K2Mo2O7 (P-1); PBEsol; theoretical widest DOS gap near the Fermi level EF 3.403 eV; theoretical energy gap between occupied and unoccupied states 3.403 eV
Sc3In2AlN6 (P-3m1), neutral In vacancy, 36-atom cell; HSE06 (remark: doubtful: the moment doesn't fit the electron count, so bands are partly filled on this k-mesh); theoretical widest DOS gap near the Fermi level EF 2.531 eV; theoretical energy gap between occupied and unoccupied states 0.000 eV; total spin moment ms of the cell 1.5 μ_B; maximum spin magnetic moment on a single atom 0.188 μ_B
Sc3InGa2N6 (Amm2); LDA; theoretical widest DOS gap near the Fermi level EF 0.706 eV; theoretical energy gap between occupied and unoccupied states 0.706 eV
LiSc2NbO6 (R3), neutral V_Sc (site 2 of 2), simulation box of 40 atoms; r2SCAN+rVV10; theoretical widest DOS gap near the Fermi level EF 2.957 eV; theoretical energy gap between occupied and unoccupied states 0.741 eV
Ba2AgO6I (R-3); BLYP (remark: doubtful: the result may have an error that comes from the set-up or the analysis); theoretical widest DOS gap near the Fermi level EF 0.969 eV
MgCd5HgTe7 (P1), neutral Hg_Cd (site 2 of 5), simulation box of 28 atoms; GW (G₀W₀@r2SCAN); theoretical widest DOS gap near the Fermi level EF 1.335 eV; theoretical energy gap between occupied and unoccupied states 1.335 eV
Li2Mg2BiAs (P-4m2); r2SCAN; theoretical widest DOS gap near the Fermi level EF 1.018 eV; theoretical energy gap between occupied and unoccupied states 1.018 eV
Zr2TiGeO8 (C222), Nb substituting for Ti, 1 in 4; BEEF-vdW; theoretical widest DOS gap near the Fermi level EF 2.882 eV; theoretical energy gap between occupied and unoccupied states 0.000 eV
BaGe2P2 (P4_2mc), Ca_Ba (14-fold site), sublattice concentration 1/8; BLYP+D3(BJ); theoretical widest DOS gap near the Fermi level EF 0.578 eV; theoretical energy gap between occupied and unoccupied states 0.578 eV
KB3H8 (Cmcm); r2SCAN50; theoretical widest DOS gap near the Fermi level EF 9.852 eV; theoretical energy gap between occupied and unoccupied states 9.852 eV
HgZn5Se2Te4 (P3); HSE06; theoretical widest DOS gap near the Fermi level EF 1.404 eV; theoretical energy gap between occupied and unoccupied states 1.404 eV
KTlSe2 (I4/mcm); HSE06; theoretical widest DOS gap near the Fermi level EF 1.910 eV; theoretical energy gap between occupied and unoccupied states 1.910 eV
K2CdSnS4 (C2), neutral K_i, simulation box of 32 atoms; PBEsol (remark: doubtful: the moment doesn't fit the electron count, so bands are partly filled on this k-mesh); theoretical widest DOS gap near the Fermi level EF 1.447 eV; theoretical energy gap between occupied and unoccupied states 0.000 eV [lab value: undoped K2CdSnS4 (monoclinic): band gap 2.2 eV]
Mn2CuAs2O8 (P-1), neutral O vacancy (site 4 of 4), 26-atom cell; LDA (remark: doubtful: the cells may be in different spin or electronic states, so their differences needn't come from the stated change); theoretical widest DOS gap near the Fermi level EF 0.979 eV; theoretical energy gap between occupied and unoccupied states 0.244 eV
Mg3Al2GeO8 (Cm), neutral O vacancy (site 3 of 8), 28-atom cell; GW (G₀W₀@r2SCAN); theoretical widest DOS gap near the Fermi level EF 4.995 eV; theoretical energy gap between occupied and unoccupied states 4.995 eV
Ba2YbTaO6 (I4/mmm), neutral V_Ba, simulation box of 30 atoms; PBEsol (remark: doubtful: the cells may be in different spin or electronic states, so their differences needn't come from the stated change); theoretical widest DOS gap near the Fermi level EF 3.101 eV; theoretical energy gap between occupied and unoccupied states 0.000 eV
cubic BaSnO3, Ru_Sn, sublattice concentration 1/8; vdW-DF-cx (remark: doubtful); theoretical widest DOS gap near the Fermi level EF 0.845 eV [lab value: undoped BaSnO3 (perovskite, Pm-3m): band gap 3.1 eV]
ordered AlAs0.75Sb0.25 (Amm2); DD-r2SCANH; theoretical widest DOS gap near the Fermi level EF 1.792 eV; theoretical energy gap between occupied and unoccupied states 1.792 eV
CaZrO3 (R-3), Cl_O, sublattice concentration 1/18; PBEsol; theoretical widest DOS gap near the Fermi level EF 4.177 eV; theoretical energy gap between occupied and unoccupied states 0.000 eV
LiLa2FeO6 (R-3), Br_Fe, sublattice concentration 1/4; HSE06 (remark: not the ground state); theoretical widest DOS gap near the Fermi level EF 1.416 eV; theoretical energy gap between occupied and unoccupied states 1.416 eV; total spin moment ms of the cell 9 μ_B; maximum spin magnetic moment on a single atom 2.751 μ_B
1T-SnSe2 (P-3m1); vdW-DF; theoretical widest DOS gap near the Fermi level EF 0.687 eV; theoretical energy gap between occupied and unoccupied states 0.687 eV [lab value: band gap 1.0 eV (n-type)]
FrRb2Ag3Sb2 (R-3m), neutral Fr vacancy, 32-atom cell; AM05; theoretical widest DOS gap near the Fermi level EF 1.349 eV; theoretical energy gap between occupied and unoccupied states 0.000 eV
ordered Sn0.125Ge0.25Si0.625 (Amm2); HSE06; theoretical widest DOS gap near the Fermi level EF 0.373 eV; theoretical energy gap between occupied and unoccupied states 0.373 eV
Zn3BeTe4 (#156), Be-site Ag, substituted fraction x = 1/4; HSE06; theoretical widest DOS gap near the Fermi level EF 2.209 eV; theoretical energy gap between occupied and unoccupied states 0.000 eV
InGa7Te2Se6 (P1); mTASK; theoretical widest DOS gap near the Fermi level EF 1.473 eV; theoretical energy gap between occupied and unoccupied states 1.473 eV
Mg3ZnSn2O8 (Imm2), neutral V_O (next to 2 Mg, 1 Sn and 1 Zn), simulation box of 28 atoms; r2SCAN; theoretical widest DOS gap near the Fermi level EF 1.657 eV; theoretical energy gap between occupied and unoccupied states 1.657 eV
MgCd2ZnTe4 (R3m), Sb_Te (next to 1 Cd and 3 Zn), sublattice concentration 1/16; vdW-DF2 (remark: doubtful: the moment doesn't fit the electron count, so bands are partly filled on this k-mesh); theoretical widest DOS gap near the Fermi level EF 0.320 eV; theoretical energy gap between occupied and unoccupied states 0.000 eV
Nb2O5 (P-1), Al_Nb, sublattice concentration 1/8; HSE06 (remark: doubtful); theoretical widest DOS gap near the Fermi level EF 1.282 eV [lab value: Nb2O5 (phase not stated): band gap 3.4 eV (n-type)]
NiTeO4 (P2_1/c), N_O (next to 2 Ni and 1 Te), sublattice concentration 1/24; HSE06; theoretical widest DOS gap near the Fermi level EF 2.393 eV; theoretical energy gap between occupied and unoccupied states 2.393 eV; total spin moment ms of the cell 1 μ_B; maximum spin magnetic moment on a single atom 1.758 μ_B
PtS (P4_2/m), Co_Pt (site 3 of 3), doped with 12.5% cobalt; HSE06; theoretical widest DOS gap near the Fermi level EF 1.069 eV; theoretical energy gap between occupied and unoccupied states 1.069 eV; total spin moment ms of the cell 1 μ_B; maximum spin magnetic moment on a single atom 1.106 μ_B [lab value: undoped PtS (tetragonal, B17, P42/mmc): optical gap 0.8 eV (polycrystal)]
Bi3SbS2Te4 (Pm); M05; theoretical widest DOS gap near the Fermi level EF 1.667 eV; theoretical energy gap between occupied and unoccupied states 1.667 eV
CdZn3Se4 (Amm2), Te substituting for Se (next to 2 Cd and 2 Zn), 1 in 16; HSE06; theoretical widest DOS gap near the Fermi level EF 1.791 eV; theoretical energy gap between occupied and unoccupied states 1.791 eV [lab value: CdZn3Se4 (alloy, F-43m): band gap 2.46 eV (film, 15 K, photoluminescence)]